DFT results

r2SCAN+rVV10 run on CsPa6Te2 [I4/mmm, #139] finished: calculated energy gap = 0.00 eV
hybrid DFT (HSE06) run on Bi2O2(SO4) [C2/c] finished: calculated energy gap = 4.03 eV
DFT (r2SCAN) run on CoNiBeSi [F-43m] finished: calculated energy gap = 0.00 eV
DFT (r2SCAN) run on Cs4Ta7Se14 [Pm] finished: calculated energy gap = 0.00 eV
G0W0 with spin-orbit coupling run on KYZnTe3 [Cmcm, #63] finished: calculated energy gap = 2.45 eV
hybrid DFT (HSE06) run on Ag2BeSiS4 [I-4, #82] finished: calculated energy gap = 3.38 eV
hybrid DFT (HSE06) run on Bi2Ge3Se6 [R3m, #160] finished: calculated energy gap = 0.00 eV
hybrid DFT (HSE06) run on NaGaOS [Cmc21] finished: calculated energy gap = 4.19 eV
hybrid DFT (HSE06) run on Sr3(BO3)2 (strontium orthoborate) [R-3c, #167] finished: calculated energy gap = 6.41 eV
hybrid DFT (HSE06) run on Ge2TeI2 [R-3m, #166] finished: calculated energy gap = 1.65 eV
DD-RSH-CAM with spin-orbit coupling run on chalcopyrite copper indium ditelluride finished: calculated energy gap = 1.08 eV; vs measured: band gap = 0.95 eV
DFT (r2SCAN) run on ZrAuGa [P6_3mc, #186] finished: calculated energy gap = 0.00 eV
DFT (r2SCAN) run on LiCu6O8F [R3m, #160] finished: calculated energy gap = 0.00 eV
hybrid DFT (HSE06) run on Li2LaAlO4 [I-42m] finished: calculated energy gap = 6.62 eV
DFT (r2SCAN) run on Li3Hf2ZrIr3Si3 [P3m1, #156] finished: calculated energy gap = 1.87 eV
hybrid DFT (HSE06) run on K2TaNbO6 [Pm], no spin finished: calculated energy gap = 3.71 eV; vs measured: KTa0.5Nb0.5O3 (alloy): band gap = 3.6 eV
hybrid DFT (HSE06) run on LaNdWO6 [I4_1cd, #110] (remark: 4f levels left out) finished: calculated energy gap = 4.51 eV
hybrid DFT (HSE06) run on Be2PCl [Pna21] finished: calculated energy gap = 4.10 eV
r2SCAN+rVV10 run on HfTi2O6 [P321, #150] finished: calculated energy gap = 3.27 eV
hybrid DFT (HSE06) run on BiO2 (dibismuth tetroxide) [C2/c, #15] finished: calculated energy gap = 1.84 eV; vs measured: BiO2 (monoclinic, C2/c): optical gap = 2.0 eV (powder, UV-Vis diffuse reflectance)
hybrid DFT (HSE06) run on alpha-SnO [P4/nmm] finished: calculated energy gap = 0.61 eV; vs measured: band gap = 0.7 eV
hybrid DFT (HSE06) run on Na2Mg2NiGa4Al18Ti2O41 [Cm, #8] finished: calculated energy gap = 2.98 eV
PBE0 run on Ni2RuRe3O11F [Amm2, #38] finished: calculated energy gap = 0.65 eV
hybrid DFT (HSE06) run on NiIrPt3Cu9Ga2 [Pm, #6] finished: calculated energy gap = 0.00 eV